First-principles data

rock-salt MnTe (Fm-3m) by r2SCAN+rVV10 -> formation energy -0.51 eV atom⁻¹ [measured: MnTe (hexagonal, P63/mmc): formation enthalpy -109.2 kJ/mol (298 K)]
Pt<sub>2</sub>Ti (Immm) by r²SCAN -> modulus of rigidity (G) 81 GPa, Young's modulus 218 GPa
AgBiPd (P6<sub>3</sub>/mmc), (10-12) slab by r2SCAN+rVV10 -> surface energy σ 0.71 J m-2
ordered Zr<sub>0.5</sub>Ti<sub>0.5</sub>O<sub>2</sub> (P2/c) by r2SCAN+rVV10 -> B<sub>0</sub> 194 GPa [measured: Zr0.5Ti0.5O2 (columbite-type (alpha-PbO2), disordered cations, Pbcn): bulk modulus 144 GPa (ceramic, 300 K, high-pressure x-ray diffraction)]
As<sub>10</sub>Cs<sub>2</sub>Na<sub>2</sub>P<sub>2</sub>PbSi<sub>11</sub> (Pm) by HSE -> calculated electronic band gap 1.60 eV
ordered Mg<sub>0.5</sub>Cd<sub>0.5</sub>Te (P-4m2) by r²SCAN -> modulus of rigidity (G) 14 GPa, Young's modulus 37 GPa
K3Mn2H2F5 (Immm), (001) surface, against: CdTe by band alignment (HSE06, as a correction to r2SCAN+rVV10) -> ΔE<sub>c</sub> relative to CdTe (HSE06, most stable surface) 5.09 eV, HSE06 hole injection barrier from CdTe at the lowest-energy surface -2.00 eV, lowest carrier injection barrier from CdTe calculated with the HSE06 hybrid functional -2.00 eV
O<sub>21</sub>PbTa<sub>3</sub>Y<sub>8</sub> (C2), (11-1) slab by r²SCAN (remark: may be polar) -> surface energy σ 1.18 J m-2
CsMgSb (P4/nmm), temperature: 300 by r²SCAN -> κ<sub>L</sub> along the highest-κ direction at 300 K (r2SCAN, BTE) 2.83 W m⁻¹ K⁻¹, average LTC at 300 K excluding isotope scattering, from r2SCAN Boltzmann transport calculations 2.17 W m⁻¹ K⁻¹, Γ<sub>4ph</sub>/Γ<sub>total</sub> of heat-carrying phonons at 300 K (r2SCAN, BTE) 11.0 %, κ-weighted median phonon MFP (r2SCAN, BTE, 300 K) 24.5 nm, κ<sub>L</sub> along a at 300 K (BTE, r2SCAN) 2.83 W m⁻¹ K⁻¹, b-axis κ<sub>l</sub> at T = 300 K obtained by solving the BTE with the r²SCAN functional 2.83 W m⁻¹ K⁻¹
K<sub>2</sub>Mo<sub>6</sub>S<sub>3</sub>Se<sub>3</sub> (P-3) by HSE -> calculated direct gap E<sub>g</sub>^dir 0.41 eV
C<sub>3</sub>Ta<sub>2</sub>W (P6<sub>3</sub>mc), copper dissolved at low concentration by GGA-PBEsol -> dissolution energy of copper 3.15 eV, dissolution energy of copper at saturation 3.15 eV, Cu solute misfit volume ΔV -1.8 Å^3, solution enthalpy difference (at saturation minus from the element) 0.00 eV
hafnium silicon selenide (P-3m1) by r2SCAN+rVV10 -> modulus of rigidity (G) 21 GPa, Young's modulus 56 GPa
Pt<sub>15</sub>Sn<sub>2</sub>Ta<sub>2</sub>Tm (P4/mmm), (001) slab by the study of adsorption in HSE06+D4 (starting from r2SCAN's structures) -> E<sub>ads</sub>(H) from HSE06+D4 -0.78 eV, E<sub>ads</sub>(S) from HSE06+D4 -2.60 eV, difference in adsorption energies ΔE<sub>ads</sub>(H) − ΔE<sub>ads</sub>(S) from D4-corrected HSE06 1.82 eV
O<sub>6</sub>Pa<sub>2</sub>Tl (P-3m1) by r2SCAN+rVV10 -> formation energy -3.17 eV atom⁻¹
β1-PdZn, (211) slab by r²SCAN -> E<sub>vac</sub> − E<sub>F</sub> 4.39 eV
Hf4Ge5Se5 (I4mm) by r2SCAN+rVV10 -> net spin moment 0.00 μB/atom